DFT results

compound; space group; system; method; remark; electrical resistivity at 300 K [μΩ cm]; measured
fluorite-type nickel disilicide; -; -2.25% strain applied along the [001] axis; r²SCAN; -; 11.5; unstrained NiSi2 (Fm-3m): resistivity = 50 μΩ cm (approximate)
α-NiS; P63/mmc; -; PBEsol; -; 40.8; -
TiMoN2; P-6m2; on the lattice of HfMoN2; PBEsol; doubtful; 122.7; -
B1 scandium monosulfide; -; +0.75% strain applied along the [110] axis; r²SCAN; -; 35.2; unstrained ScS (Fm-3m): resistivity = 20 μΩ cm (300 K)
Ni2CaP2; I4/mmm; constrained to the YNi2P2 lattice; PBEsol; -; 11.9; -
SnCuAg; F-43m; -; PBEsol; -; 5.8; -
NiAl; R-3m; -; PBEsol; -; 5.3; NiAl (cubic, Pm-3m): resistivity = 22 μΩ cm
Mo2WTa; Fm-3m; -; PBEsol; doubtful; 4.7; -
Ag (silver); Fm-3m; -; PBEsol; -; 1.6; resistivity = 1.6 μΩ cm (fcc, 293 K)
Rb (rubidium); Im-3m; -0.8% (001) biaxial strain; PBEsol; doubtful: the k-mesh, or the interpolation on it, may be too coarse; 14.2; unstrained Rb (bcc, Im-3m): resistivity = 13.1 μΩ cm (298 K)
D022 tantalum trialuminide; -; under an applied pressure of 6 GPa; PBEsol; doubtful; 20.2; TaAl3 (I4/mmm) at ambient pressure: resistivity = 141.9 μΩ cm
niobium indium carbide MAX phase; -; -; PBEsol; -; 20.9; -